DFT results

PET-MAD-S 1.6 (machine-learned potential) gives CuAu-ordered GaAlAs2 an average volume per atom of 23 Å³ per atom.
HSE06@PBE gives a sheet of CdSn5O6 (on the lattice of MgSn5O6) a calculated minimum direct band gap of 2.393 eV.
mBJ predicts that GeSiS2Se2 (C2) (-0.5% uniaxial strain along [001]) (remark: doubtful) has a directionally averaged hole effective mass (harmonic mean) of 0.826 m0.
PBE gives Sr2TiPbO6 (I4/m) a calculated energy band gap of 1.8 eV.
PBE predicts that MgZnO2 (Cmmm) ((001)-plane biaxial strain: -1.6%) has a length of lattice vector a of 7.743 Å, a cell length b of 7.764 Å, a cell length c of 3.350 Å, a density of 4.013 g/cm³, an average nearest-neighbor distance of 1.963 Å and a shortest bond length from O to its first coordination sphere of 1.953 Å.
PBE gives zinc metastannate (R32) (ε_biax = +2.4% in the (0001) plane, all other strains zero) (remark: doubtful) a strain-induced change in total energy of 14.74 meV per atom.
r2SCAN predicts that calcite-type gallium borate ((0001)-plane biaxial strain: +1.2%) has an average volume per atom of 9 Å³ per atom. Experiment gives unstrained GaBO3 (R-3c) a volume of 8.53 Å³/atom (100 K, diffraction).
PBEsol predicts that CdInAlO4 (R3m) has a directionally averaged hole effective mass (harmonic mean) of 2.452 m0.
PBEsol gives zincblende zinc sulfide (under uniaxial strain of +2.4% in the [111] direction) (remark: without LO-TO splitting) a top zone-centre optical mode of 276 cm⁻¹. In the lab, unstrained ZnS (F-43m) shows a highest zone-centre phonon of 277 cm⁻¹ (Raman scattering at room temperature).
LDA predicts that Co2SnSi (Imm2) (ε_biax = -3% in the (100) plane, all other strains zero) has a calculated energy band gap of 0.0 eV.
r2SCAN predicts that copper peroxide (Fd-3m) has a calculated energy band gap of 0.0 eV.
GW (G0W0@PBEsol) gives ScAlO3 (R3c) (+3% biaxial strain in the (0001) plane) a calculated energy band gap of 6.7 eV.
GW (G0W0@PBE) gives LaTaO4 (P-4m2) a calculated minimum direct band gap of 3.941 eV.
rVV10 gives WMoO6 (P21/m) (+2% biaxial strain in the (001) plane, other dimensions held) a calculated energy band gap of 1.7 eV.
HSE06@PBE gives GeSi3O8 (C2) ((100)-plane biaxial strain: -2.4%) a calculated energy band gap of 6.8 eV.
GFN1-xTB (tight binding) predicts that Ga3AlAs4 (Pmm2) (remark: without LO-TO splitting) has a top zone-centre optical mode of 328 cm⁻¹.
PBE predicts that MgCu2 (I4/mmm) (+1.5% uniaxial strain along [100]) has an average DOS within approximately ±0.2 eV of the Fermi level of 0.323 states/eV per atom, an average v_F of 10.40 10⁵ m/s and an axial stress under uniaxial loading (tensile positive) of -0.338 GPa.
PBE+D3(BJ) gives Sb2Se2Te (R-3m) a lowest zone-centre optic mode frequency (negative when imaginary) of 58.14 cm⁻¹.
r2SCAN predicts that GeHf2O6 (C222) has an electron effective mass m* of 0.61 m0.
PBE+D3 gives SrHg (Pm-3m) (remark: without LO-TO splitting) a top zone-centre optical mode of 85 cm⁻¹.
PET-MAD-S 1.6 (machine-learned potential) gives La3Sc3Tl2C2 (P-4m2) a formation energy per atom of -0.5 eV per atom.
LDA predicts that Ag3CuCo2Sn2 (P-4m2) has an average DOS within approximately ±0.2 eV of the Fermi level of 0.742 states/eV per atom, a spin polarization P close to the Fermi level of -4.37 % and a largest on-site spin moment of 0.211 Bohr magnetons.
PBEsol predicts that rutile titanium dioxide ((100)-plane biaxial strain: +0.75%) has a strain-induced change in total energy of 1.054 meV per atom and an average in-plane normal stress (+ tensile, − compressive) of 2.386 GPa.
PBEsol predicts that CaCu5-type lanthanum pentanickel has a density of 8.762 g/cm³, an average nearest-neighbor distance of 2.489 Å, a length of lattice vector a of 4.914 Å, a cell length c of 3.918 Å and a first-shell ⟨d⟩ at the Ni site of 2.432 Å. As measured, it has a density of 8.27 g/cm³ (CaCu5 type, from unit cell) and a = 5.012, c = 3.984 Å (CaCu5 type, annealed at 1000 °C for 12 days, X-ray diffraction).
MACE-MPA-0 (machine-learned potential) predicts that Ru2CoNi (P3m1) has a G_Hill of 123.7 GPa, a Young's modulus (Voigt–Reuss–Hill average) of 314.4 GPa, a C11 of 433.6 GPa, a C12 of 163.2 GPa, a C13 of 121.7 GPa and a C33 of 388.7 GPa.
LDA predicts that a 2D slab of ScSbSeTe2 (+2% in-plane biaxial strain) has a lowest zone-centre optic mode frequency (negative when imaginary) of 53.75 cm⁻¹.
PBE predicts that wurtzite cadmium sulfide ((0001)-plane biaxial strain: +1.6%) has a strain-induced change in total energy of 3.204 meV per atom and an average in-plane normal stress (+ tensile, − compressive) of 1.393 GPa.
PBEsol predicts that CoPtGe2Si2 (R-3m) has an average volume per atom of 15 Å³ per atom.
PBEsol predicts that Fe2Pt2PdNi (Cm) (under uniaxial strain of +3.6% in the [100] direction, other dimensions fixed) has a net magnetic moment μ of 1.3 μB/atom.
PBE predicts that GeSiO4 (Fmmm) (remark: doubtful) has a formation energy per atom of -2.1 eV per atom.
SevenNet-l3i5 (machine-learned potential) gives Hf2ZrSnO8 (Pm) an average volume per atom of 12 Å³ per atom.
PBE predicts that Cs4HFBr2 (Cmmm) (-2.4% biaxial strain in the (010) plane) has a length of lattice vector a of 11.49 Å, a cell length b of 12.69 Å, a cell length c of 4.074 Å, a density of 3.978 g/cm³, an average nearest-neighbor distance of 3.139 Å and a shortest bond length from Cs to its first coordination sphere of 2.899 Å.